With vdW-DF3-opt2, we obtain for HfZrTa2N4 [Pmm2] (remark: doubtful: it includes the strain energy of another functional's geometry) an E_form of -1.61 eV/atom.
Calculations on Ba2CN2BrI [Cm] with PBE0 yield a calculated band gap E_g of 5.62 eV.
With MACE-MPA-0 (machine-learned potential), we obtain for SiO2 [C2221] (+2.4% shear strain between [100] and [010]) a strain energy of 0.618 meV atom⁻¹ and a τ_shear of 0.539 GPa.
Calculations on Cu3O [P6322] with DFT (LDA) yield a cell volume per atom of 10.6 Å^3/atom.
Calculations on Ta2MoRh [P4/mmm] with vdW-DF-cx yield an electronic density of states near the Fermi level (within about 0.2 eV) of 0.694 states/eV per atom and a ⟨v_F⟩ of 4.233 10⁵ m/s.
Calculations on Ge9C [R3m] (-1.6% uniaxial strain along [0001]) with PET-OMAD-S (machine-learned potential) yield a lowest optical-branch frequency at the BZ center (negative for an imaginary mode) of 43.36 cm⁻¹.
Calculations on LaCuS2 [P3m1] with BEEF-vdW yield a cell volume per atom of 23.5 Å^3/atom. When LaCuS2 (P21/c) is measured, the volume is 20.86 Å³/atom (diffraction).
Calculations on InAuNiSn [P3m1] (+1.5% biaxial strain in the (11-20) plane) with DFT (r2SCAN) yield a bulk resistivity at room temperature of 9.8 μΩ·cm.
Calculations on SnSe2 [I-42d] (-1.5% uniaxial strain along [110]) with hybrid DFT (HSE06) yield a calculated band gap E_g of 2.30 eV. Experimentally, unstrained SnSe2 (CdI2 type (C6), P-3m1) has a band gap of 1.0 eV (indirect).
Calculations on Rb2SrOsO6 [Fm-3m] with SevenNet-l3i5+D3(BJ) (machine-learned potential) yield a longitudinal sound velocity v_l (polycrystalline) of 4.639 km s⁻¹, a speed of sound (shear waves, polycrystal) of 2.533 km s⁻¹ and a Debye temperature from elastic constants of 330.2 K.
With hybrid DFT (HSE06), we obtain for Pb3Si5 [I-42m] (on the lattice of Sn3Si5) a calculated lowest direct band-gap energy E_dir of 0.704 eV.
With DFT (PBEsol), we obtain for LuSc2F9 [R-3] a compression modulus of 79 GPa.
Calculations on ordered Mg0.5Zn0.5Se [P3m1] with MACE-MPA-0 (machine-learned potential) yield an E_form of -0.98 eV/atom.
With SOGGA, we obtain for ScAu5Si [P4/mmm] a cell volume per atom of 17.4 Å^3/atom.
With MS2, we obtain for ScCu4Al [F-43m] a calculated band gap E_g of 0.00 eV.
Calculations on YCu4In [F-43m] with rMS-RPBEl yield a cell volume per atom of 15.5 Å^3/atom.